When Cr2TiZrN4 in P2/m, monoclinic is calculated with PBEsol, the volume is 9.5 Å³/atom.
When Cd2SSe in P3m1, trigonal (under uniaxial strain of -1.5% in the [0001] direction) is calculated with PET-OMAD-S (machine-learned potential), the volume is 26.3 Å³/atom.
When Ga4AsN3 in P-43m is calculated with PBEsol, the volume is 13.8 Å³/atom.
When HfS2 in Fm-3m, cubic is calculated with LDA, the volume is 18.9 Å³/atom.
When AgZr in R-3m, rhombohedral is calculated with PET-OMat-S (machine-learned potential), the volume is 20.2 Å³/atom. When AgZr (P4/nmm) is measured, the volume is 19.85 Å³/atom (diffraction).
When Sn3N4 in I-43d, cubic is calculated with PET-OMat-S+D3(BJ) (machine-learned potential), the volume is 14.8 Å³/atom.
When Sn2Ni3PdSi2 in Pm, monoclinic is calculated with PBEsol, the volume is 15.0 Å³/atom.
When NaCl-type LaTe is calculated with PBE, the volume is 34.1 Å³/atom. When it is measured, the volume is 33.32 Å³/atom (diffraction).
We ran rev-vdW-DF2 on orthorhombic GeS ((100)-plane biaxial strain: +1.2%) and found that its volume is 21.3 Å³/atom. In the lab, unstrained GeS (Pnma) shows a volume of 20.48 Å³/atom (diffraction).
We ran PBE on TiNiAl2 in Pmc21 and found that its volume is 14.5 Å³/atom.
When CuSe in P42/mmc, tetragonal is calculated with PBEsol, the volume is 20.5 Å³/atom. As measured, CuSe (P63/mmc) has a volume of 19.31 Å³/atom (diffraction).
We ran PET-MAD-S 1.6 (machine-learned potential) on Co2SbAsS2 in P21, monoclinic ((001)-plane biaxial strain: +0.8%) and found that its volume is 15.7 Å³/atom.
We ran SevenNet-0 (machine-learned potential) on ZnBeO2 in P3m1, trigonal and found that its volume is 9.6 Å³/atom.
We ran PBE on InGaAs2 in R-3m (-1.6% biaxial strain in the (0001) plane) and found that its volume is 21.4 Å³/atom.
When ZnLaPt2 in P4/mmm, tetragonal is calculated with LDA, the volume is 18.1 Å³/atom.
When WZrO5 in Amm2, orthorhombic is calculated with SevenNet-0 (machine-learned potential), the volume is 14.9 Å³/atom.
We ran PBEsol on ZrMoO4 in P21 (+1.5% uniaxial strain along [001]) and found that its volume is 10.9 Å³/atom.
We ran PBEsol on Sn3C2Ge in Cm, monoclinic and found that its volume is 19.4 Å³/atom.
When TiZrN2 in R-3m, rhombohedral ((0001)-plane biaxial strain: -1.2%) is calculated with PBE, the volume is 10.7 Å³/atom.
We ran MACE-MPA-0 (machine-learned potential) on AlTi3Si in Pm-3m, cubic and found that its volume is 19.0 Å³/atom.
When Ge2Sc2STe4 in R3m, rhombohedral is calculated with rev-vdW-DF2, the volume is 27.4 Å³/atom.
When Nb2CN in P4/nmm, tetragonal is calculated with PBE, the volume is 11.0 Å³/atom.
We ran PET-MAD-S 1.6 (machine-learned potential) on Ge2STe in Cm, monoclinic (P = 2 GPa) and found that its volume is 23.3 Å³/atom.
When GaIn3Se3S in P3m1, trigonal ((0001)-plane biaxial strain: -1.5%) is calculated with PET-OMat-S+D3(BJ) (machine-learned potential), the volume is 26.9 Å³/atom.
When L11 CuNi is calculated with PBEsol, the volume is 10.7 Å³/atom.
We ran r²SCAN+D3(BJ) on ReMo2TaS8 in Pmm2, orthorhombic ((010)-plane biaxial strain: -1%) and found that its volume is 17.8 Å³/atom.
We ran MACE-MPA-0 (machine-learned potential) on Y2AlGaO6 in R3 and found that its volume is 11.0 Å³/atom.
We ran PBEsol on BaSrPdO3 in Imm2 (at 3 GPa) and found that its volume is 15.6 Å³/atom.
When Cs2Al2SO3 in R-3m is calculated with LAK, the volume is 20.5 Å³/atom.
When GaPtMn in P63/mmc, hexagonal (under uniaxial strain of +0.5% in the [1-100] direction) is calculated with PBEsol, the volume is 14.2 Å³/atom. Experimentally, unstrained GaPtMn (P63/mmc) has a volume of 15.08 Å³/atom (diffraction).
When GaInY2S6 in P-6m2, hexagonal (P = 1.5 GPa) is calculated with PET-MAD-S 1.6 (machine-learned potential), the volume is 23.2 Å³/atom.
We ran PBE+U on AlVCo3O6 in Cm, monoclinic and found that its volume is 11.4 Å³/atom.